First-principles data

Experimentally, ZnSiO3 (C2/c) has a volume of 11.05 Å³/atom (diffraction). When ZnSiO3 (Imm2) (started as Cm) is calculated with r2SCAN meta-GGA, the mean atomic volume is 9 Å3/atom. We ran PET-MAD-S 1.6 (machine-learned potential) on Hf2GeSiTe2 (P-4m2) (+3% biaxial strain in the (001) plane) (remark: doubtful: it relaxed to a cell whose proportions differ from the given one's by over 8%) and found that its mean atomic volume is 23 Å3/atom. We ran Tersoff (force field) on Ge9Si (R3m) ((10-10) plane strained biaxially by +3%) and found that its mean atomic volume is 23 Å3/atom. We ran DFT (PBEsol) on Ni3Si (Pm-3m) and found that its mean atomic volume is 10 Å3/atom. Experimentally, CdS (F-43m) has a volume of 24.81 Å³/atom (diffraction). When zinc-blende CdS (F-43m) is calculated with DFT (PBE), the mean atomic volume is 26 Å3/atom. We ran DFT (PBE) on GdMn2Ge2 (I4/mmm) and found that its mean atomic volume is 17 Å3/atom. When Sn5Si7 (P3m1) ((10-10) plane strained biaxially by +1.6%) is calculated with PET-OMAD-S (machine-learned potential), the mean atomic volume is 26 Å3/atom. We ran DFT (PBEsol) on Ba2ZrTiO6 (P4/mmm) (uniaxial [110] strain of -0.75%) and found that its mean atomic volume is 14 Å3/atom. As measured, TlSe (I4/mcm) has a volume of 28.02 Å³/atom (diffraction). We ran PET-OMAD-S (machine-learned potential) on TlSe (P6_3/mmc) (wurtzite-type initial configuration) and found that its mean atomic volume is 32 Å3/atom. When CrSbCl (P3m1) is calculated with rev-vdW-DF2 (remark: not the ground state), the mean atomic volume is 23 Å3/atom. We ran DFT (PBE) on TaNb2N3 (Cm) and found that its mean atomic volume is 11 Å3/atom. When TaTiO4 (Cmmm) is calculated with DFT (PBEsol), the mean atomic volume is 11 Å3/atom. We ran DFT (PBE) on MoRu (P-6m2) (-1.2% biaxial strain in the (0001) plane) and found that its mean atomic volume is 15 Å3/atom. When Pd2In3Al (Cmmm) is calculated with PET-OMat-S (machine-learned potential), the mean atomic volume is 21 Å3/atom. We ran MACE-MPA-0+D3(BJ) (machine-learned potential) on Sr3ZrTi2O9 (P-3m1) and found that its mean atomic volume is 13 Å3/atom. We ran DFT (PBE) on GeSi5N8 (Pm) (uniaxial [100] strain of -0.8%) and found that its mean atomic volume is 11 Å3/atom. When Al4SbPAs2 (Pm) (uniaxial [001] strain of +1.5%) is calculated with PET-MAD-S 1.6 (machine-learned potential), the mean atomic volume is 24 Å3/atom. When Sr3Ru2SnO9 (P4/mmm) ((110) plane strained biaxially by -1%) is calculated with DFT (PBE), the mean atomic volume is 13 Å3/atom. Experimentally, Ti (P63/mmc) has a volume of 17.66 Å³/atom (diffraction). We ran vdW-DF on omega-phase Ti and found that its mean atomic volume is 18 Å3/atom. As measured, unstrained BN (P63/mmc) has a volume of 9.04 Å³/atom (diffraction). We ran DFT-LDA on h-BN ((0001) plane strained biaxially by +1.5%) and found that its mean atomic volume is 9 Å3/atom. We ran DFT (PBE) on GaIn3O6 (R3) and found that its mean atomic volume is 12 Å3/atom. In the lab, unstrained BaYMn2O5 (P4/nmm) shows a volume of 13.08 Å³/atom (diffraction). We ran PET-OMat-S (machine-learned potential) on BaYMn2O5 (P4/mmm) (uniaxial [001] strain of +2.4%) (remark: not the ground state) and found that its mean atomic volume is 14 Å3/atom. We ran SevenNet-0 (machine-learned potential) on LaAgAl3 (I4mm) and found that its mean atomic volume is 21 Å3/atom. When InBAl2As4 (Pm) is calculated with DFT-LDA, the mean atomic volume is 21 Å3/atom. When Li5ZrNAs2 (P4/mmm) is calculated with DFT (PBEsol), the mean atomic volume is 15 Å3/atom. We ran MACE-MPA-0 (machine-learned potential) on SnSi4C5 (I-4m2) ((001) plane strained biaxially by -1.5%) and found that its mean atomic volume is 11 Å3/atom. We ran MACE-MPA-0 (machine-learned potential) on CdCo5O6 (P3m1) (at 8 GPa) and found that its mean atomic volume is 12 Å3/atom. Measurements on Bi2Te3 (R-3m) find a volume of 33.87 Å³/atom (diffraction). When Bi2Te3 (R-3m) is calculated with PBE+D3, the mean atomic volume is 35 Å3/atom. We ran PET-OMAD-S (machine-learned potential) on Li2BiSbS4 (Pmma) (at 1.5 GPa) and found that its mean atomic volume is 20 Å3/atom. When GeSb2SeTe3 (Imm2) (at 3 GPa) is calculated with DFT (PBE), the mean atomic volume is 29 Å3/atom. We ran DFT (PBEsol) on RuCo2NiSi8 (Pmmm) (-0.75% biaxial strain in the (001) plane) and found that its mean atomic volume is 13 Å3/atom. We ran SevenNet-0 (machine-learned potential) on In6AlAs7 (I-4m2) (uniaxial [110] strain of -1.5%) and found that its mean atomic volume is 29 Å3/atom.